First-principles data

compound & symmetry & case & functional & result & experiment \\
\hline
monoclinic Cs₅Co₂O₇ & No. 14 & - & r2SCAN+U & net spin moment 0.00 μB/atom & - \\
NaCa3VN4 & P-1 & - & PBE & net spin moment 0.00 μB/atom & - \\
D019 Ti3Ga & P63/mmc & - & PBE & V/N 16.4 Å³ per atom & volume = 16.54 Å³/atom (diffraction) \\
monoclinic K₄CrMoO₈ & No. 11 & - & G0W0 with the Bethe-Salpeter equation (from r2SCAN) & calculated G0W0+BSE optical gap 2.78 eV; lowest direct exciton energy (G0W0+BSE) 2.81 eV; calculated exciton binding energy included in the optical gap 3.41 eV & - \\
triclinic CoCrVO₇ & No. 1 & element: Li & r²SCAN & average binding energy of interstitial Li 4.00 eV/atom; average Li intercalation voltage 4.00 V; volumetric swelling on lithium uptake 10.4 %; lithium uptake in atoms per formula unit 1; decomposition energy after filling with lithium (negative if stable) 37 meV per atom & - \\
Si-V & - & - & PBE & V/N 15.1 Å³ per atom & Si (Fd-3m): volume = 20.02 Å³/atom (298 K, diffraction) \\
K2SnBr6 & P21/c & - & r2SCAN+rVV10 & calculated density 3.90 g/cm3; ΔE vs. competing phases -70 meV per atom; cohesive energy E_c 2.94 eV/atom & K2SnBr6 (phase not stated): density = 3.783 g/cm³ \\
L12 Cu₃Au & No. 221 & - & r²SCAN & shear modulus μ 52 GPa; E 140 GPa & Cu3Au (fcc, Fm-3m): Young's modulus = 114.74 GPa (polycrystal) \\